First-principles data

crystal & space group & system & measured & theory & remark & result \\
\hline
defect chalcopyrite MnGa2S4 & - & - & - & r²SCANh & - & magnetic moment per atom 0.00 μB per atom \\
Ta5NbC4 & C2/m & dilute Si solute & - & DFT-r2SCAN & - & Si solution energy E_sol 2.73 eV; solution energy of Si referenced to its chemical potential at saturation 3.71 eV; misfit volume of Si -0.9 Å3 \\
trigonal Nb2C & P-3m1 & rhodium dissolved at low concentration & - & DFT-r2SCAN & - & Rh solution energy E_sol 1.07 eV; solution energy of Rh referenced to its chemical potential at saturation 1.76 eV; misfit volume of Rh -4.1 Å3 \\
monoclinic Hf2NiGa3 & Cm & (001) surface plane, without spin polarization & - & DFT-r2SCAN & - & γ_surf 1.73 J m⁻² \\
cubic Cu6SnO8 & Fm-3m & - & - & DFT-r2SCAN & - & computed band gap 0.52 eV \\
monoclinic ordered CuBSe1.5S0.5 & C2 & (30-1) surface plane & - & DFT-r2SCAN & - & γ_surf 0.40 J m⁻² \\
cubic pyrochlore Ca2Ta2O7 & - & - & - & the study of doping limits (r²SCAN, against HSE06's band edges) & - & n-type doping limit (E_CBM − E_F) 0.30 eV; p-type doping limit relative to the valence band maximum 0.74 eV \\
tetragonal ZnAl2GeN4 & I-42m & - & - & DFT-r2SCAN & - & formation energy from the elements -0.97 eV atom⁻¹ \\
Y2ReAl3 & P63/mmc & (21-30) surface & - & r²SCAN+rVV10 & - & γ_surf 1.68 J m⁻² \\
triclinic NiV2O6 & P-1 & (110) surface plane & - & r²SCAN+U+rVV10 & - & γ_surf 0.77 J m⁻² \\
tetragonal VMo4Si3 & I4/mcm & (321) surface plane & - & DFT-r2SCAN & - & γ_surf 2.59 J m⁻² \\
tetragonal WNi8 & I4/mmm & - & - & DFT-r2SCAN & - & largest site-resolved magnetic moment 0.32 μ_B; spontaneous magnetization 0.19 T; abs((N_↑ − N_↓)/(N_↑ + N_↓)) at E_F 54 %; energy gain of the FM state over the most stable alternative spin configuration 7 meV per magnetic atom \\
MnSb3C8N8H20F24 & P1 & - & - & r²SCAN+rVV10 & - & magnetic moment per atom 0.00 μB per atom \\
cubic TiNbTc2 & Fm-3m & (221) surface plane & - & DFT-r2SCAN & - & work function φ 4.00 eV \\
orthorhombic NiSi2P3 & Imm2 & - & - & DFT-r2SCAN & - & modulus of elasticity in shear 62 GPa; Young's modulus E 158 GPa \\
tetragonal KLiZnTe2 & I-4m2 & - & - & DFT-r2SCAN & - & bulk modulus B_0 23 GPa \\
orthorhombic CsBiCdTe3 & Cmcm & (010) surface plane & - & band alignment in G0W0 (on r²SCAN's bands) & - & E_vac − E_VBM at the G0W0 level 3.79 eV; EA (G0W0) 2.28 eV; G0W0 driving force for photocatalytic hydrogen evolution at pH 7 1.75 eV; depth of the G₀W₀ valence band maximum below the water oxidation level at pH 7 -1.46 eV; G₀W₀ minimum band-edge margin for overall water splitting at neutral pH on the lowest-energy surface -1.46 eV \\
Pd5Ge2 & C2/c & interstitial He & - & DFT-r2SCAN & - & binding energy (BE) of one additional He atom -2.15 eV; effective volume of one added helium atom 10.1 Å3; change in total magnetic moment of the cell on adding one He atom 0.00 μ_B \\
V2Pt3 & I4/mmm & - & - & DFT-PBEsol & - & computed band gap 0.00 eV \\
orthorhombic Li2SiO3 & Cmc2_1 & - & - & DD-RSH-CAM & - & computed band gap 9.85 eV \\
monoclinic Nb15IrC8 & Cm & - & - & DFT-PBEsol & - & formation energy from the elements -0.50 eV atom⁻¹ \\
LaCoSb2 & P4/nmm & elements: Co and Sb & - & r²SCAN+rVV10 & another defect is cheaper & formation energy E_f of the most favorable Co–Sb swap defect 3.59 eV \\
MgSb2O6 & P42/mnm & - & - & an optimally tuned hybrid (PBE-based, with a spin-orbit correction) & - & computed optimally tuned hybrid-functional separation between the lowest direct gap and the fundamental gap 0.00 eV \\
cubic OsAl & Pm-3m & (221) surface plane & - & DFT-r2SCAN & - & γ_surf 2.74 J m⁻² \\
orthorhombic ZnGa3ON3 & Pmn2_1 & - & - & DFT-r2SCAN & - & formation energy from the elements -0.90 eV atom⁻¹ \\
monoclinic RbNbSBr4 & C2 & (100) surface plane & - & band alignment (HSE06, as a correction to r²SCAN+rVV10) & - & min(CBO, VBO) with respect to rutile TiO2 (HSE06) -0.80 eV; HSE06 hole injection barrier from rutile TiO2 -0.80 eV; HSE06 conduction band offset at the most stable surface relative to rutile TiO2 -0.01 eV \\
monoclinic ordered CuGaTe1.5S0.5 & C2 & Ti_Cu & - & the study of a defect (r²SCAN+rVV10, along one configuration coordinate) & - & FWHM of the defect emission band at 300 K 0.18 eV; total Huang-Rhys (HR) factor of the defect centre 5.0 \\
Ag5Sn2 & C2/c & - & - & DFT-r2SCAN & - & formation energy from the elements 0.06 eV atom⁻¹ \\
η-Mo3Mn3C & - & - & - & DFT-r2SCAN & - & volume 12.9 Å3/atom \\
trigonal ZrS2 & P-3m1 & - & - & HSE06+D3 & - & magnetic moment per atom 0.00 μB per atom \\
orthorhombic ordered Cd0.75Zn0.25O & Pmn2_1 & - & Cd0.75Zn0.25O (alloy, Fm-3m): optical gap = 2.8 eV & HSEsol & - & computed E_g^dir 1.21 eV; ρ 6.63 g/cm³; energy relative to competing phases 44 meV/atom \\
LuYO3 & P63/mmc & - & - & r²SCAN0 & - & volume 14.5 Å3/atom \\